Calculated properties

According to r²SCAN, Zn2SiGeP4 (space group Pc) has a lattice parameter a of 6.249 angstrom, a unit-cell edge length b of 6.517 angstrom, a unit cell dimension c of 9.850 angstrom, a mass density of 3.804 g/cm^3, a mean NN distance of 2.284 angstrom and a cell angle beta (conventional cell) of 129.3 deg.
At the GGA-PBEsol level, Ge3Si (space group P-4m2) shows a lattice parameter a of 3.974 angstrom, a unit cell dimension c of 11.24 angstrom, a mass density of 4.603 g/cm^3 and a mean NN distance of 2.428 angstrom.
At the GGA-PBEsol level, Cu2MnGaSe4 (space group I-4) (-1% uniaxial strain along [001]) shows a lattice parameter a of 5.546 angstrom, a unit cell dimension c of 11.08 angstrom, a mass density of 5.534 g/cm^3, a mean NN distance of 2.387 angstrom, a shortest center-to-vertex distance in the Ga coordination polyhedron of 2.427 angstrom and a distance from Ga to its farthest first-shell neighbor of 2.427 angstrom.
At the GGA-PBEsol level, SnSi3C4 (space group P-43m) shows a lattice parameter a of 4.523 angstrom, a mass density of 4.505 g/cm^3, a mean NN distance of 1.939 angstrom, a shortest center-to-vertex distance in the Si coordination polyhedron of 1.915 angstrom and a distance from Si to its farthest first-shell neighbor of 1.915 angstrom.
At the GGA-PBE level, Ta5Nb5Si6 (space group I-4) (+1.6% biaxial strain in the (001) plane) shows a lattice parameter a of 6.681 angstrom, a unit cell dimension c of 11.79 angstrom, a mass density of 9.706 g/cm^3, a mean NN distance of 2.594 angstrom, a shortest center-to-vertex distance in the Nb coordination polyhedron of 2.605 angstrom and a distance from Nb to its farthest first-shell neighbor of 3.268 angstrom.
According to GGA-PBE, rubidium hexafluoroplatinate(IV) (space group P-3m1) has a lattice parameter a of 6.092 angstrom, a unit cell dimension c of 4.990 angstrom, a mass density of 4.971 g/cm^3, a mean NN distance of 2.213 angstrom, a shortest center-to-vertex distance in the Rb coordination polyhedron of 3.068 angstrom and a distance from Rb to its farthest first-shell neighbor of 3.116 angstrom. In experiments on Rb2PtF6 (P-3m1), a = 5.954, c = 4.805 Å (298 K, powder X-ray diffraction).
At the GGA-PBEsol level, TiB (space group Pnma) (+2% biaxial strain in the (001) plane) shows a lattice parameter a of 6.182 angstrom, a unit-cell edge length b of 3.095 angstrom, a unit cell dimension c of 4.494 angstrom, a mass density of 4.533 g/cm^3, a mean NN distance of 2.089 angstrom and a shortest center-to-vertex distance in the Ti coordination polyhedron of 2.346 angstrom. As measured, TiB (Pnma) has a = 6.12, b = 3.06, c = 4.56 Å (diffraction, on the paper's own axes). As measured, unstrained TiB (Pnma) has a density of 4.56 g/cm³.
According to LDA, Cu3Ti-type Cu3Sn (+0.75% biaxial strain in the (001) plane) has a lattice parameter a of 4.240 angstrom, a unit-cell edge length b of 5.427 angstrom, a unit cell dimension c of 4.685 angstrom, a mass density of 9.530 g/cm^3, a mean NN distance of 2.569 angstrom and a shortest center-to-vertex distance in the Cu coordination polyhedron of 2.535 angstrom. Measurements on Cu3Sn (Pmmn) find a = 4.32, b = 5.49, c = 4.74 Å (diffraction, on the paper's own axes). Measurements on unstrained Cu3Sn (orthorhombic Cu3Ti type, Pmmn) find a density of 8.9 g/cm³.
At the GGA-PBEsol level, Hf2NiCu (space group Amm2) shows a lattice parameter a of 4.066 angstrom, a unit-cell edge length b of 3.225 angstrom, a unit cell dimension c of 9.814 angstrom, a mass density of 12.37 g/cm^3, a mean NN distance of 2.612 angstrom and a shortest center-to-vertex distance in the Cu coordination polyhedron of 2.551 angstrom.
According to PBE+D3(BJ), BiSbSeTe2 (space group P21/m) (+2.4% uniaxial strain along [100]) has a lattice parameter a of 7.533 angstrom, a unit-cell edge length b of 4.221 angstrom, a unit cell dimension c of 10.11 angstrom, a mass density of 7.120 g/cm^3, a mean NN distance of 3.000 angstrom and a shortest center-to-vertex distance in the Te coordination polyhedron of 2.965 angstrom.
At the r²SCAN level, Au9InSn2 (space group P2) (+1.2% biaxial strain in the (001) plane) shows a lattice parameter a of 5.789 angstrom, a unit-cell edge length b of 5.250 angstrom, a unit cell dimension c of 7.530 angstrom, a mass density of 15.48 g/cm^3, a mean NN distance of 2.882 angstrom and a shortest center-to-vertex distance in the In coordination polyhedron of 2.898 angstrom.
According to rev-vdW-DF2, Pb2SeCTe5 (space group P3m1) (at 2 GPa) has a lattice parameter a of 4.106 angstrom, a unit cell dimension c of 16.91 angstrom, a mass density of 7.693 g/cm^3 and a mean NN distance of 2.874 angstrom.
At the GGA-PBE level, zinc-blende indium monoantimonide (-2% biaxial strain in the (111) plane) shows a lattice parameter a of 6.574 angstrom, a mass density of 5.535 g/cm^3, a mean NN distance of 2.840 angstrom, a shortest center-to-vertex distance in the Sb coordination polyhedron of 2.840 angstrom, a distance from Sb to its farthest first-shell neighbor of 2.867 angstrom and an out-of-plane strain ε⊥ for the (111) orientation of 1.156 %. Experiment gives unstrained InSb (F-43m) a = 6.479 Å (298 K) and a density of 5.78 g/cm³ (300 K).
According to GGA-PBE, hexagonal zinc monoselenide has a lattice parameter a of 4.050 angstrom, a unit cell dimension c of 6.652 angstrom, a mass density of 5.073 g/cm^3 and a mean NN distance of 2.483 angstrom. Experimentally, ZnSe (P63mc) has a = 4 Å (wurtzite, metastable phase) and a density of 5.26 g/cm³ (wurtzite, 300 K).
According to GGA-PBE, Ti2VMoN4 (space group Cm) has a lattice parameter a of 9.976 angstrom, a unit-cell edge length b of 2.963 angstrom, a unit cell dimension c of 5.282 angstrom, a mass density of 6.474 g/cm^3, a mean NN distance of 2.044 angstrom and a cell angle beta (conventional cell) of 101.1 deg.
According to GGA-PBEsol, Li2MnF5 (space group C2/c) (+1% uniaxial strain along [010]) (remark: not the ground state) has a lattice parameter a of 9.951 angstrom, a unit-cell edge length b of 5.008 angstrom, a unit cell dimension c of 7.372 angstrom, a mass density of 3.210 g/cm^3, a mean NN distance of 1.877 angstrom and a shortest center-to-vertex distance in the F coordination polyhedron of 1.845 angstrom. As measured, Li2MnF5 (C2/c) has a = 10.016, b = 4.948, c = 7.408 Å (on the paper's own axes).
According to r²SCAN, molybdenum digermanide (space group Pnma) (+2% uniaxial strain along [001]) has a lattice parameter a of 6.327 angstrom, a unit-cell edge length b of 3.444 angstrom, a unit cell dimension c of 8.750 angstrom, a mass density of 8.404 g/cm^3, a mean NN distance of 2.605 angstrom and a shortest center-to-vertex distance in the Ge coordination polyhedron of 2.543 angstrom. In the lab, MoGe2 (Pnma) shows a = 6.343, b = 3.451, c = 8.582 Å (diffraction, on the paper's own axes). In the lab, unstrained MoGe2 (β, MoSi2 type, I4/mmm) shows a density of 8.91 g/cm³ (calculated from X-ray cell).
According to GGA-PBEsol, HfZrW2Cr2 (space group Imm2) has a lattice parameter a of 5.107 angstrom, a unit-cell edge length b of 5.269 angstrom, a unit cell dimension c of 7.247 angstrom, a mass density of 12.63 g/cm^3, a mean NN distance of 2.706 angstrom and a shortest center-to-vertex distance in the W coordination polyhedron of 2.577 angstrom.
At the GGA-PBE level, HfSi3C2Ge2 (space group P3m1) (at 16 GPa) shows a lattice parameter a of 3.010 angstrom, a unit cell dimension c of 13.83 angstrom, a mass density of 6.610 g/cm^3, a mean NN distance of 2.083 angstrom, a shortest center-to-vertex distance in the Ge coordination polyhedron of 2.343 angstrom and a distance from Ge to its farthest first-shell neighbor of 2.591 angstrom.
According to GGA-PBEsol, CuBr (space group Pa-3) has a lattice parameter a of 6.775 angstrom, a mass density of 6.128 g/cm^3, a mean NN distance of 2.430 angstrom and a minimum Cu–neighbor distance d_min of 2.430 angstrom. Measurements on CuBr (sphalerite, F-43m) find a density of 5.06 g/cm³.
At the GGA-PBEsol level, CoNiCu (space group Imm2) (+3% biaxial strain in the (100) plane) shows a lattice parameter a of 2.415 angstrom, a unit-cell edge length b of 3.626 angstrom, a unit cell dimension c of 7.635 angstrom, a mass density of 9.000 g/cm^3, a mean NN distance of 2.415 angstrom and a shortest center-to-vertex distance in the Cu coordination polyhedron of 2.415 angstrom.
At the GGA-PBE level, Ir2Co3 (space group Immm) (-2.25% biaxial strain in the (001) plane) shows a lattice parameter a of 2.588 angstrom, a unit-cell edge length b of 3.567 angstrom, a unit cell dimension c of 13.19 angstrom, a mass density of 15.31 g/cm^3, a mean NN distance of 2.483 angstrom and a shortest center-to-vertex distance in the Co coordination polyhedron of 2.399 angstrom.
At the GGA-PBE level, hafnium(IV) silicate (space group Cmmm) (-0.75% uniaxial strain along [001]) shows a lattice parameter a of 6.395 angstrom, a unit-cell edge length b of 6.567 angstrom, a unit cell dimension c of 2.949 angstrom, a mass density of 7.255 g/cm^3, a mean NN distance of 1.861 angstrom and a shortest center-to-vertex distance in the Hf coordination polyhedron of 2.041 angstrom. As measured, unstrained HfSiO4 (hafnon, zircon type, I41/amd) has a density of 7 g/cm³.
According to GGA-PBEsol, InGaAsP (space group I2_12_12_1) has a lattice parameter a of 5.746 angstrom, a unit-cell edge length b of 5.749 angstrom, a unit cell dimension c of 11.58 angstrom, a mass density of 5.043 g/cm^3 and a mean NN distance of 2.443 angstrom.